Computed values

Formula  Symmetry  Method  V/N [Å³/atom]  lab value
mercury(II) telluride (HgTe)  F-43m, cubic  PBEsol  35  volume 34.01 Å³/atom (diffraction)
W3GeSi5  Imm2, orthorhombic  PET-MAD-S 1.6 (machine-learned potential)  14  -
boron nitride (BN)  P-6m2, hexagonal  rev-vdW-DF2  9  BN (F-43m): volume 5.91 Å³/atom (diffraction)
cobalt tribromide (CoBr3)  P63/mcm, hexagonal  rev-vdW-DF2  25  -
Nb2SeS3Br4  Cm, monoclinic  MACE-MPA-0+D3(BJ) (machine-learned potential)  24  -
delta-titanium(II) hydride  -  PBE  7  volume 7.25 Å³/atom (diffraction)
YBiTe3  R3m, rhombohedral  PBE+D3(BJ)  33  -
rocksalt rubidium bromide  -  PBEsol  40  volume 40.65 Å³/atom (diffraction)
SiS2-type beryllium dichloride  -  PBE+D3(BJ)  22  volume 22.58 Å³/atom (diffraction)
GeHfSn2Si2N8  Pm, monoclinic  PET-OMat-S (machine-learned potential)  14  -
Na3SI  Pm-3m, cubic  PBE  30  -
InGa3Al2As6  Cm, monoclinic  WC  24  -